Q: What does PET-OMAD-S (machine-learned potential) give for Si5C3 (P-43m)?
A: The heat of formation is 0.13 eV per atom.

Task: estimate the MACE-MPA-0 (machine-learned potential) result for Ag1 Al3 Cu1 (R3m, #160) (remark: without LO-TO splitting).
Answer: highest phonon wavenumber at q = 0 (without LO–TO splitting) 273 1/cm

Q: What does revTPSS give for In2 N5 Sc3 (I4/mmm, #139) (biaxial ε_∥ = -2%, (001) plane)?
A: The V/N is 11.7 Å³ per atom.

Task: estimate the vdW-DF-cx result for In1 N2 Sc1 (R3̄m, #166).
Answer: heat of formation -1.22 eV per atom

Q: What does AM05 give for Co1 Cu1 Ni1 Rh1 (Pmm2, #25) (100% unlike-species pairs, Pmm2 ordering)?
A: The magnetic moment per atom is 0.84 Bohr magnetons per atom.

Q: What does GGA-PBEsol give for Ba1 O6 Pb1 Ti2 (P4mm, #99)?
A: The computed lowest direct band-gap energy E_dir is 2.082 eV.

Task: estimate the PET-OMAD-S (machine-learned potential) result for Al1 N4 Ti3 (P3m1, #156).
Answer: heat of formation -1.48 eV per atom

Task: estimate the GGA-PBEsol result for Ca1 Fe4 Ta1 (F4̄3m, #216).
Answer: magnetic moment per atom 0.97 Bohr magnetons per atom

Task: estimate the PET-OMAD-S (machine-learned potential) result for As1 Bi1 K4 Zn1 (R3m, #160).
Answer: heat of formation -0.38 eV per atom

Q: What does GGA-PBE give for Sb2 Sn3 (Pn3̄m, #224) (remark: doubtful: the k-mesh, or the interpolation on it, may be too coarse)?
A: The mean density of states in a window of roughly ±0.2 eV centred on E_F is 0.313 states/eV per atom.

Task: estimate the PET-MAD-S 1.6+D3(BJ) (machine-learned potential) result for PtO (P42/mmc) (on the lattice of PdO) (remark: without LO-TO splitting).
Answer: highest phonon wavenumber at q = 0 (without LO–TO splitting) 712 1/cm
In experiments on unstrained PtO (P42/mmc), the highest zone-centre phonon is 657 cm⁻¹ (B1g, highest of Raman-active modes only, Raman scattering).

Task: estimate the AM05 result for Ge1 In2 O7 Si1 (Cm, #8).
Answer: V/N 12.5 Å³ per atom

Task: estimate the GGA-PBE result for bismuth antimonide (P2₁/m, #11) (uniaxial [001] strain of -3%).
Answer: computed E_g 0.00 eV

Task: estimate the PET-MAD-S 1.6 (machine-learned potential) result for C4 Si3 Sn1 (Pmm2, #25).
Answer: heat of formation 0.01 eV per atom

Q: What does GGA-PBEsol give for wurtzite zinc telluride (P6₃mc, #186)?
A: The V/N is 28.0 Å³ per atom.
Measurements on it find a volume of 27.59 Å³/atom (diffraction).

Task: estimate the GGA-PBE result for RuFe5Pt2 (Cmmm).
Answer: magnetic moment per atom 1.67 Bohr magnetons per atom